GdAgGe (space group P$\bar{6}$2m); BLYP; spin magnetic moment μ$_{S}$ on the gadolinium atom 6.92 Bohr magnetons
B19 TiPt (space group Pmma); r2SCAN+D3; spin magnetic moment μ$_{S}$ on the titanium atom 0.31 Bohr magnetons
C40 vanadium disilicide (space group P6$_{4}$22); BEEF-vdW, with its ensemble's spread; E$_{form}$ -0.47 eV atom⁻¹; vs measured: formation enthalpy -125.6 kJ/mol, or -0.4339 eV/atom (hexagonal)
Rb(H$_{2}$SeO$_{3}$)(HSeO$_{3}$) (space group P2$_{1}$2$_{1}$2$_{1}$); HSEsol; calculated smallest valence-to-conduction band separation at the same k-point 5.76 eV; vs measured: optical gap 4.84 eV (single crystal, 293 K, optical absorption edge)
monoclinic perovskite bismuth manganite (space group C2/c); GGA-PBEsol; E$_{form}$ -1.45 eV atom⁻¹
zincblende copper(I) bromide; r2SCAN meta-GGA; effective isotropic shear modulus μ 11.4 GPa; Young's modulus (isotropic average) 31.8 GPa; polycrystalline Poisson's ratio ν 0.393; elastic stiffness coefficient c$_{11}$ 57.9 GPa; elastic stiffness coefficient c$_{12}$ 45.4 GPa; elastic stiffness coefficient c$_{13}$ 45.4 GPa; vs measured: C11 43.5 GPa, C12 34.9 GPa
triclinic copper tungstate; HSE06+D3; effective isotropic shear modulus μ 62.7 GPa; Young's modulus (isotropic average) 162 GPa; polycrystalline Poisson's ratio ν 0.293; elastic stiffness coefficient c$_{11}$ 209 GPa; elastic stiffness coefficient c$_{12}$ 116 GPa; elastic stiffness coefficient c$_{13}$ 114 GPa
Sr$_{2}$CuO$_{2}$Br$_{2}$ (space group I4/mmm), on the r2SCAN+D3 structure; HSE06 hybrid DFT (remark: on the structure from r²SCAN+D3, of the electrons alone, at long wavelengths); optical index n 1.99; optical anisotropy Δn 0.123
AlB2-type chromium diboride (space group P6/mmm); SCAN; longitudinal sound velocity 9.74 km/s; transverse elastic wave velocity 6.15 km/s; Debye temperature 1005 K; vs measured: Debye temperature 726 K
normal spinel magnesium aluminate; BLYP; cell length a 8.209 angstrom; vs measured: a = 8.085 Å (spinel, single crystal, natural crystal, after heating)
KB$_{6}$ (potassium hexaboride) (space group Pm$\bar{3}$m); vdW-DF2; cell length a 4.234 angstrom; vs measured: a = 4.232 Å
MgO (magnesium oxide) (space group Fm$\bar{3}$m); rev-vdW-DF2 (remark: without LO-TO splitting); highest phonon wavenumber at q = 0 (without LO–TO splitting) 382 1/cm; vs measured: highest zone-centre phonon 396 cm⁻¹ (rocksalt, single crystal, 300 K, infrared spectroscopic ellipsometry)
CaI$_{2}$ (calcium iodide) (space group P$\bar{3}$m1); revPBE+D3; E$_{form}$ -1.67 eV atom⁻¹; vs measured: formation enthalpy -127.8 kcal/mol
rocksalt sodium chloride (space group Fm$\bar{3}$m); optB88-vdW; longitudinal sound velocity 4.76 km/s; transverse elastic wave velocity 2.77 km/s; Debye temperature 323 K; vs measured: longitudinal speed of sound 4.666 km/s (isotropic speed), transverse speed of sound 2.71 km/s (rock salt, 293 K), Debye temperature 281 K (298 K, calorimetric, room temperature fit)
CaFeSi2O6 (space group C2/c); B3LYP; high-frequency relative permittivity 2.98
cubic SrF2 (space group Fm-3m); PBEsol, Reuss's bound at 300 K, on the crystal relaxed again in that; bulk modulus B$_{0}$ 67 GPa; vs measured: bulk modulus 69.9 GPa (300 K, from single-crystal elastic constants)
galenobismutite (PbBi$_{2}$S$_{4}$); BLYP (remark: it relaxed far from the starting structure); elastic stiffness coefficient c$_{33}$ 56.0 GPa; elastic stiffness coefficient c$_{44}$ 16.7 GPa; elastic stiffness coefficient c$_{66}$ 1.4 GPa
orthorhombic aluminum tungstate; HSE06 hybrid DFT (remark: the highest of several in any direction); long-wavelength LO phonon frequency ω$_{LO}$ 1075 1/cm
layered perovskite distrontium ruthenate (space group I4/mmm); BEEF-vdW; bulk modulus B$_{0}$ 123 GPa
rock-salt LiCl (space group Fm-3m); optB88-vdW; bulk modulus B$_{0}$ 35 GPa; vs measured: bulk modulus 28.73 GPa (rock salt, 300 K, adiabatic, ultrasonic pulse)
BiMn2O5 (space group Pbam); revTPSS; bulk modulus B$_{0}$ 151 GPa; vs measured: bulk modulus 138 GPa (synchrotron powder XRD in diamond anvil cell)
Cs2ZnGe3Se8 (space group P212121); revPBE (remark: it relaxed far from the starting structure); E$_{form}$ -0.65 eV atom⁻¹
α-sodium antimony disulfide; HSE06 hybrid DFT; E$_{form}$ -0.74 eV atom⁻¹
pyrite-type silicon diarsenide; vdW-DF2; cell length a 6.386 angstrom; vs measured: a = 6.023 Å (diffraction)